Simulation summary

Compound & Symmetry & System & Method & Result & measured \\
\hline
Y$_{2}$Sc$_{3}$In$_{3}$N$_{8}$ & C2/m & point defect Pb$_{\mathrm{Y}}$, 1 in 4 & PET-MAD-S 1.6 (machine-learned potential) & substitutional energy 5.9 eV & - \\
Ba$_{6}$PdN & C2/m & - & r2SCAN & unit-cell edge length a 7.663 Å; cell parameter along the b axis 13.64 Å; unit cell dimension c 7.528 Å & - \\
FePdSb$_{4}$ & P2$_{1}$/c & (010) surface plane, 9.5 Å film & HSE06 & calculated band gap 0.0 eV & - \\
AuAsTe & Pca21 & - & r2SCAN+D3(BJ) & formation energy per atom 0.0 eV/atom & - \\
YZr$_{2}$Ga & Cmcm & (110) surface plane, 12.5 Å film & PET-OMAD-S (machine-learned potential) & surface energy σ 1.6 J m-2 & - \\
BaSr$_{2}$Zn$_{4}$ & Immm & (100) surface plane, 4.4 Å film & r2SCAN+SOC & DOS within ~0.2 eV of E$_{F}$ 0.965 states/eV per atom & - \\
SnAs & I4mm & (100) surface plane, 9.9 Å film & WC & DOS within ~0.2 eV of E$_{F}$ 0.581 states/eV per atom & - \\
ferroelectric CsH$_{2}$AsO$_{4}$ & - & - & HSE06 & calculated density 3.482 g/cm3; mean NN distance 1.488 Å; unit-cell edge length a 11.28 Å; cell parameter along the b axis 11.66 Å; unit cell dimension c 7.944 Å; mean interatomic distance between arsenic and its 4 nearest neighbouring atoms 1.700 Å & a = 11.103, b = 11.516, c = 7.87 Å (diffraction, on the paper's own axes); CsH2AsO4 (I-42d): density = 3.53 g/cm³ (single crystal) \\